Calculated properties

AlCV2 MAX phase (P63/mmc, #194) by r²SCAN → average DOS within approximately ±0.2 eV of the Fermi level 0.542 states/eV per atom
Cr2HfZrN4 (P2/m) by PET-OMat-S (machine-learned potential) → E_form -1.12 eV atom⁻¹
wurtzite CSi by revPBE → lowest zone-center optical phonon frequency (negative if imaginary) 256.6 cm^-1, ⟨ε_∞⟩ 7.099, static refractive index n(0) averaged over directions 2.664, n_e − n_o 0.070 [experiment: electronic permittivity 6.51 (in the basal plane, long-wavelength limit of Cauchy fit to measured indices), refractive index 2.6686 (2H, at 500 nm); CSi (moissanite, P63mc): size of the birefringence 0.043 (synthetic)]
cubic Fe3O4 (F-43m, #216) by WC → average DOS within approximately ±0.4 eV of the Fermi level 0.673 states/eV per atom, degree of spin polarisation around E_F -41.50 %, maximum atom-resolved spin moment 3.454 μ_B [experiment: Fe3O4 (Fd-3m): ordered moment 3.82 μB (single crystal, for Fe, 298 K, A (tetrahedral) site, 1.2% Ti, room temperature uncertain)]
ZrSnSe4 (Imma) by PBE → average DOS within approximately ±0.4 eV of the Fermi level 0.280 states/eV per atom
trigonal ordered W0.75Mo0.25B2 (P3m1, #156), uniaxial [0001] strain of +0.8% by PBE → lattice constant a 3.013 angstrom, c 14.16 angstrom, ρ 10.95 g cm⁻³, average nearest-neighbour interatomic distance 1.941 angstrom, shortest W–X distance (X in the first shell) 2.224 angstrom, first-shell W bond distance (max.) 2.388 angstrom
tetragonal HfO6Pb2Ti (P4/mmm, #123) by PBEsol → mean atomic volume 13.0 Å³/atom
trigonal C3Si2Ta (P3m1, #156), (0001) plane strained biaxially by +0.5% by PBEsol → strain perpendicular to the (0001) plane -0.232 %
ZrSiN2O (Cm) by PBE → E_form -1.72 eV atom⁻¹
tetragonal BaCaHfO6Ti (I-4, #82), at a pressure of 7.5 GPa by LDA → harmonic mean of the directional hole effective masses 1.184 m0
monoclinic N3Ti2Zr (C2/c, #15) by r²SCAN → mean atomic volume 10.5 Å³/atom
rhombohedral ordered Hg0.5Zn0.5S (R3m, #160), at a pressure of 6 GPa by PET-MAD-S 1.6+D3(BJ) (machine-learned potential) (remark: without LO-TO splitting) → maximum zone-center phonon frequency (no LO-TO splitting) 370 cm^-1
CdPbSeTe (P3m1), on the lattice of CdHgSeTe by PBE (remark: without LO-TO splitting) → maximum zone-center phonon frequency (no LO-TO splitting) 182 cm^-1
MnFeCo2Ni4 (C2/m), -2.4% uniaxial strain along [001] by MEAM (force field) → ΔE vs. the undeformed cell 4.766 meV atom⁻¹, uniaxial stress σ (positive in tension) -5.873 GPa
Hf3NbO8 (Pmm2) by r²SCAN (remark: doubtful) → average DOS within approximately ±0.4 eV of the Fermi level 0.307 states/eV per atom
cubic FeNi6Pt (Fm-3m, #225) by EAM (force field) → bulk modulus B 195 GPa
cubic Al2CoCu (Fm-3m, #225) by r²SCAN → average DOS within approximately ±0.2 eV of the Fermi level 0.520 states/eV per atom, average electron speed at the Fermi level 5.442 10⁵ m/s
trigonal PtS2 (P-3m1, #164) by PBE+D3(BJ) → mean atomic volume 17.3 Å³/atom [experiment: volume 18.26 Å³/atom (diffraction)]
tetragonal ordered Sc0.5In0.5N (P4/mmm, #123) by WC → electron band mass 0.10 m0
CsCl-type RuSi (Pm-3m) by r²SCAN → mean atomic volume 12.4 Å³/atom
orthorhombic Al5As4InP2 (Pmm2, #25), (010) plane strained biaxially by +1.2% by HSE06@PBE → calculated band gap 1.88 eV
rhombohedral Al2LaO6Y (R32, #155), +2.4% (0001) biaxial strain, out-of-plane dimension fixed by PBE → calculated direct band gap 4.522 eV
trigonal N2SiZn (P3m1, #156) by PBE → lowest zone-center optical phonon frequency (negative if imaginary) 157.7 cm^-1
1T-S2Ta (P-3m1, #164), uniaxial [1-100] strain of -1% by LDA → average DOS within approximately ±0.2 eV of the Fermi level 0.461 states/eV per atom, average electron speed at the Fermi level 5.651 10⁵ m/s, ΔE vs. the undeformed cell 0.968 meV atom⁻¹, uniaxial stress σ (positive in tension) -1.903 GPa